Computed values

Within r2SCAN, the (1 1 0) alpha-magnesium sulphate surface (terminated by a half layer of Mg, with O beneath, from the bulk band edges) is found to have an ionization potential of 7.55 eV. the (1 2 1) ScInO$_3$ surface (Pnma) (O-terminated, with 3 O beneath, from the bulk band edges) was studied in HSE06, where its ionization potential equals 7.37 eV. the (0 1 1) Ba$_3$MgGeN$_4$ surface (Pnna) (Ba-terminated, with MgN$_2$ beneath, from the bulk band edges) was studied in r2SCAN, where its ionization potential equals 2.32 eV. the (1 0 0) SrFe(AsO$_4$)$_2$ surface (C2/m) (O-terminated, with O and As beneath, from the bulk band edges) was studied in r2SCAN+U, where its ionization potential equals 8.11 eV. Within HSE06, the (0 1 0) facet of AgBO$_2$ (silver metaborate) (Cc) (Ag-terminated, with O beneath, from the bulk band edges) is found to have an ionization potential of 5.57 eV. The (101) surface of CaZnO2 (Pnma) (ending in Zn over O, from the bulk band edges) was studied in r2SCAN, where its ionization potential equals 4.58 eV. Within HSE06, the (0 1 $\bar{1}$) NH$_4$Zn$_4$(NH$_3$)(PO$_4$)$_3$ surface (P$\bar{1}$) (terminated by H (out of H$_2$O), with O, HO (out of H$_2$O) and N beneath, from the bulk band edges) is found to have an ionization potential of 7.72 eV. Within r2SCAN, the (1 0 1) chalcopyrite ZGP surface (terminated by a half layer of P, with Zn, P and Ge beneath, from the bulk band edges) is found to have an ionization potential of 4.94 eV. the (1 0 0) Ti$_2$Fe$_2$RhIrAl$_2$ surface (P$\bar{4}$m2) (TiFeRhAl-terminated, with TiFeIrAl beneath, from the bulk band edges) was studied in HSE06, where its ionization potential equals 4.61 eV. Within HSE06, the (1 0 0) ordered Sr$_{0.5}$Ca$_{0.5}$O$_2$ surface (C2) (terminated by a half layer of O, with O beneath, from the bulk band edges) is found to have an ionization potential of 6.73 eV. the (1 0 0) Sr$_2$MoO$_4$ surface (Pbca) (terminated by a half layer of O, with Sr$_2$MoO$_2$ beneath, from the bulk band edges) was studied in r2SCAN+U, where its ionization potential equals 3.76 eV. Measurements on SnSe (orthorhombic (GeS-type, Pnma)) find an ionisation energy of 4.92 eV ((100) face, XPS secondary cut-off). Within HSE06, the (011) surface of alpha-SnSe (Pnma) (ending in Se over Sn, from the bulk band edges) is found to have an ionization potential of 5.05 eV. Within HSE06, the (010) surface of RbB5O6(OH)4·2H2O (Aea2) (ending in H over H, from the bulk band edges) is found to have an ionization potential of 7.78 eV. Within HSE06, the (0 1 1) KC$_6$HO$_4$Cl$_2$·2H$_2$O surface (P2$_1$/c) (terminated by H (out of CHO), with O (out of CHO), H$_2$Cl (out of C$_2$H$_2$OCl), H, a half layer of O, C$_2$O (out of C$_2$H$_2$OCl), HO, CH (out of CHO), C, 2 O, HO, C$_2$HCl, CO (out of CHO) and KO beneath, from the bulk band edges) is found to have an ionization potential of 6.39 eV. Within r2SCAN+rVV10, the (001) surface of ZnIn2TeSe3 (P1) (ending in half a plane of In over Te, from the bulk band edges) is found to have an ionization potential of 5.48 eV. Within HSE06, the (0 1 0) MgSiAsP surface (Cc) (P-terminated, with Si beneath, from the bulk band edges) is found to have an ionization potential of 5.72 eV. the (1 1 $\bar{1}$) Ag$_2$SiTe$_3$ surface (Cc) (Ag-terminated, with Ag and Te beneath, from the bulk band edges) was studied in HSE06, where its ionization potential equals 5.44 eV. Within HSE06, the (0 0 1) BaYAgSe$_2$S surface (Cmcm) (terminated by a half layer of BaAgS, with Se beneath, from the bulk band edges) is found to have an ionization potential of 4.77 eV. Within HSE06, the (1 0 0) WSb$_2$O$_6$ surface (P$\bar{1}$) (O-terminated, with Sb beneath, from the bulk band edges) is found to have an ionization potential of 7.07 eV. Within r2SCAN, the (20-1) surface of Ba2Ag(PO4)2 (C2/m) (ending in Ba over O, from the bulk band edges) is found to have an ionization potential of 4.44 eV. Within HSE06, the (0 0 1) Gd$_2$GeO$_5$ surface (Pnma) (O-terminated, with Gd beneath, from the bulk band edges) is found to have an ionization potential of 6.38 eV. The (110) surface of GeVO4 (I41md) (ending in 2 O over GeV, from the bulk band edges) was studied in r2SCAN+U, where its ionization potential equals 7.41 eV. Within HSE06, the (10$\bar{1}$1) FeCrO$_3$ surface (R$\bar{3}$) (O-terminated, with Fe beneath, from the bulk band edges) is found to have an ionization potential of 6.99 eV. The (0001) facet of WSeS (tungsten sulfoselenide) (P$\bar{3}$m1) (Se-terminated, with W, Se and S beneath, from the bulk band edges) was studied in HSE06, where its ionization potential equals 5.32 eV.